DFT (PBEsol) run on Pt2SnSi (Pmn21), -2% biaxial strain in the (001) plane (remark: doubtful) finished: energy relative to the unstrained cell = 10.49 meV/atom
PBE+D3 run on rhombohedral SnGe (R3m), -1.6% (0001) biaxial strain finished: density of states within about 0.2 eV of the Fermi level = 0.110 states/eV per atom, energy relative to the unstrained cell = 4.307 meV/atom, mean in-plane stress, positive in tension = -1.481 GPa
PET-OMat-S (machine-learned potential) run on orthorhombic MgSnN2 (Ima2) finished: volume = 17.3 Å³/atom
PET-OMat-S (machine-learned potential) run on In2GaAlSb4 (I-4) finished: lowest optical phonon at the zone centre (negative if imaginary) = 44.28 cm⁻¹
DFT (PBE) run on rhombohedral Fe3GaO6 (R3), -1% (0001) biaxial strain finished: volume = 10.0 Å³/atom
DFT (PBE) run on trigonal C3Si (P3m1) finished: density = 3.251 g/cm³, mean distance to the nearest neighbour = 1.653 Å, lattice constant a = 2.826 Å, lattice constant c = 4.734 Å, mean distance from the C site to its 4 nearest neighbours = 1.724 Å
DFT (PBEsol) run on monoclinic Pt2Bi3As (P2_1) finished: mean distance from the As site to its 4 nearest neighbours = 2.626 Å
HSE06@PBE run on monoclinic In2BrI (Cm), -2% (001) biaxial strain finished: calculated band gap = 0.99 eV
hybrid DFT (HSE06) run on rhombohedral La4Zr3O12 (R-3) finished: calculated band gap = 5.48 eV
MACE-MPA-0 (machine-learned potential) run on orthorhombic PtNiGeSi (Pmc2_1) (remark: without LO-TO splitting) finished: highest zone-center phonon = 357 cm-1
DFT (PBE) run on InGaO3 (P63/mmc), -0.8% biaxial strain in the (0001) plane finished: volume = 11.9 Å³/atom [experimental value: unstrained InGaO3 (P63/mmc): volume = 11.42 Å³/atom (diffraction)]
HSEsol run on tetragonal Mn2HgTe3 (I-4m2), magnetic moments reversed on every other (100) plane finished: largest spin moment on one atom = 4.418 μB
r2SCAN+rVV10 run on AgCu5Sn2 (Pm), +3% biaxial strain in the (100) plane finished: density of states within about 0.4 eV of the Fermi level = 0.250 states/eV per atom
PBE+U run on triclinic Cs4NiO3 (P-1) finished: largest spin moment on one atom = 1.600 μB
PET-OMat-S (machine-learned potential) run on orthorhombic MgCdSSe (Pmm2) finished: shear modulus (Hill average) = 16.62 GPa, Young's modulus (Hill average) = 44.79 GPa, Poisson's ratio (Hill average) = 0.347, longitudinal speed of sound in a polycrystal = 4.270 km/s, transverse speed of sound in a polycrystal = 2.066 km/s, elastic Debye temperature = 232.2 K
r2SCAN+rVV10 run on La2Ag2Ge3O10 (I4/mmm) (remark: doubtful: it includes the strain energy of another functional's geometry) finished: formation energy = -2.16 eV/atom
PBE+U run on orthorhombic KNiTiF7 (Cmcm) finished: largest spin moment on one atom = 1.850 μB
DFT-LDA run on wurtzite CuCl (P63mc), +1.6% uniaxial strain along [1-100] (remark: doubtful: it includes the strain energy of another functional's geometry) finished: energy relative to the unstrained cell = 3.469 meV/atom
DFT (PBEsol) run on monoclinic Pt2AuAg (P2/m), +5.4% shear deformation between [010] and [001] (remark: doubtful) finished: mean Fermi velocity = 6.234 10⁵ m/s
DFT (PBE) run on rhombohedral RuCo2Ni2Si10 (R-3m) (remark: doubtful: it includes the strain energy of another functional's geometry) finished: formation energy = -0.35 eV/atom
DFT (PBEsol) run on monoclinic ScHfCu2 (Pm) (remark: doubtful) finished: volume = 16.6 Å³/atom
hybrid DFT (HSE06) run on MgZnGe2O6 (R3) finished: calculated smallest direct gap = 5.274 eV
DFT (PBE) run on CuCoNiAl3 (P3m1) finished: density = 5.886 g/cm³, mean distance to the nearest neighbour = 2.486 Å, lattice constant a = 4.100 Å, lattice constant c = 5.078 Å, mean distance from the Cu site to its 8 nearest neighbours = 2.527 Å
PET-MAD-S 1.6 (machine-learned potential) run on B2 WMo (Pm-3m) finished: volume = 15.9 Å³/atom
DFT (PBEsol) run on SnCdGe2N4 (Cm) finished: calculated band gap = 0.21 eV
PET-OMAD-S (machine-learned potential) run on Sn4C3Ge (P-4m2) finished: shear modulus (Hill average) = 48.45 GPa, Young's modulus (Hill average) = 125.0 GPa, elastic constant C11 = 161.5 GPa, elastic constant C12 = 57.49 GPa, elastic constant C13 = 77.80 GPa, elastic constant C33 = 145.3 GPa
PBE+D3(BJ) run on half-Heusler LuAuSn, +0.8% [001] uniaxial strain finished: density of states within about 0.2 eV of the Fermi level = 0.078 states/eV per atom
DFT (PBEsol) run on rhombohedral SnSiO4 (R-3m), at 8 GPa finished: calculated smallest direct gap = 3.414 eV
DFT-LDA run on tetragonal La2Ni2In (P4/mbm), +1.12% shear deformation between [100] and [001] finished: density of states within about 0.2 eV of the Fermi level = 0.654 states/eV per atom
LDA (VWN) run on cubic NiO (Fm-3m), -1.2% (001) biaxial strain (remark: not the ground state; doubtful) finished: density of states within about 0.2 eV of the Fermi level = 0.990 states/eV per atom, mean Fermi velocity = 4.003 10⁵ m/s, largest spin moment on one atom = 0.000 μB [experimental value: unstrained NiO (rocksalt (cubic), antiferromagnetic, Fm-3m): ordered moment = 1.77 μB (for Ni)]
DFT (PBE) run on monoclinic HfO2 (P21/c), -1.5% biaxial strain in the (001) plane finished: mean in-plane stress, positive in tension = -6.272 GPa
PET-OMat-S (machine-learned potential) run on WSiC2 (P63mc) (remark: without LO-TO splitting) finished: highest zone-center phonon = 796 cm-1